DFT results

When Au substituting for Pb (next to 4 S and 2 Se) in Pb2SSe in P4mm (25% Au) is calculated with rVV10, the unit-cell parameter c is 5.847 Å, the mean dopant-site bond length (CN = 6) is 2.975 Å and the atomic volume change ΔΩ/Ω_0 is -2.795 %. We ran DFT-PBEsol on a rhodium substitutional on niobium (8-fold site) in gamma-Nb5Si3 (site fraction 1/20) and found that its DOS within ~0.4 eV of E_F is 0.730 states/eV per atom. We ran DFT (LDA) on a 2D sheet of RhMn3Te8 in R-3m, rhombohedral (2 layers thick) and found that its total magnetic moment per atom is 0.7 μB per atom. We ran MACE-MPA-0 (machine-learned potential) on a neutral nickel antisite on the silicon site (site 2 of 2) in RuCoNi2Si8 in I4/mmm, tetragonal (24-atom supercell, referenced to the pure elements) and found that its E_f is 0.2 eV. We ran MACE-MPA-0 (machine-learned potential) on a tantalum substitutional on arsenic in Ag3AsO4 in P-43n, cubic (site fraction 1/4) and found that its substitutional energy is -4.3 eV. We ran TM on the AuIn2SnBi (11-20) surface in P3m1, trigonal (4.5 Å slab) (remark: doubtful) and found that its electron work function is 4.0 eV. When HgPF6Br in P1, triclinic is calculated with rVV10 (remark: doubtful), the m_h* (harmonic average over directions) is 6.466 m_0. We ran DFT-PBEsol on Cu7Al6 in R-3m, rhombohedral and found that its computed band-gap energy is 0.0 eV. We ran rVV10 on ordered InSe1.25S0.75 in Cm, monoclinic and found that its cell volume per atom is 26 Å³ per atom. When BaSrHfNbO6 in F-43m, cubic is calculated with DFT-HSE06 (remark: doubtful), the DOS within ~0.4 eV of E_F is 0.197 states/eV per atom. We ran r2SCAN+rVV10 on Y2MnSe4 in I41/amd, tetragonal and found that its highest spin moment of any atom is 4.478 μB. We ran DFT (LDA) on Rb3NbS2Te2 in Fmm2, orthorhombic (remark: doubtful) and found that its m_h* (harmonic average over directions) is 0.895 m_0. We ran r2SCAN+SOC on the (001) surface of Rb2TcBr2I4 in C2/m (18.9 Å film) (remark: doubtful: a label or description may not fit the structure that was computed) and found that its electron work function is 5.3 eV. When a zinc substitutional on nickel (6-fold site) in Ni2Mo3O8 in P63mc, hexagonal (site fraction 1/4) is calculated with DFT-r2SCAN (remark: doubtful: the cells may differ in a second way, such as a distortion that only some of them made, so their differences needn't come from the stated change), the computed largest gap near E_F is 0.237 eV and the computed highest occupied to lowest unoccupied eigenvalue gap is 0.000 eV. In the lab, undoped Ni2Mo3O8 (polar hexagonal A2Mo3O8 (kamiokite type), P63mc) shows a band gap of 1.7 eV (single crystal, optical transmittance). We ran r2SCANh on In2Al3PAs4 in I-4m2, tetragonal and found that its computed largest gap near E_F is 1.883 eV and its computed highest occupied to lowest unoccupied eigenvalue gap is 1.883 eV. We ran AM05 on a neutral gallium antisite on the iodine site (next to 2 Ga, 3 K and 1 Na) in K2NaGaI4 in P2/m, monoclinic (supercell size: 32 atoms) and found that its computed largest gap near E_F is 1.435 eV and its computed highest occupied to lowest unoccupied eigenvalue gap is 0.146 eV. We ran DFT-r2SCAN on Hf3N in R-3c, rhombohedral and found that its DOS within ~0.4 eV of E_F is 0.597 states/eV per atom. When Al substituting for Co in CoGaGe in Pnma (1 in 8) is calculated with HISS, the DOS within ~0.4 eV of E_F is 0.314 states/eV per atom. We ran DFT-r2SCAN on a rhodium substitutional on germanium in L12 Ni3Ge (site fraction 1/8) and found that its DOS within ~0.4 eV of E_F is 0.946 states/eV per atom. We ran TM on a neutral Pd vacancy (site 4 of 4) in Ca3MgPd8 in Cm (36-atom cell) and found that its DOS within ~0.4 eV of E_F is 0.543 states/eV per atom. When a lithium substitutional on zinc in Sc3ZnAl2 in P4/mmm, tetragonal (site fraction 1/4) is calculated with DFT-r2SCAN, the DOS within ~0.4 eV of E_F is 0.544 states/eV per atom. We ran DFT-HSE06 on a neutral Rh-on-Sn antisite (site 1 of 3) in Ba2RhIr3Sn4 in P-4m2 (30-atom cell, from the pure elements) (remark: doubtful: it includes the strain energy of another functional's geometry) and found that its E_f is 1.6 eV. We ran MACE-MPA-0 (machine-learned potential) on LaY5Ni4Au4 in P1 and found that its polycrystalline shear wave velocity is 1.714 km s⁻¹ and its Debye temperature from elastic constants is 204.9 K. We ran r2SCAN+D3(BJ) on a 2D sheet of Ga6Se5S in Cm, monoclinic (1L) and found that its ⟨d_NN⟩ is 2.419 Å, its thickness d from the bottommost to the topmost atom is 4.795 Å, its length of lattice vector a is 3.730 Å and its unit-cell parameter b is 19.33 Å.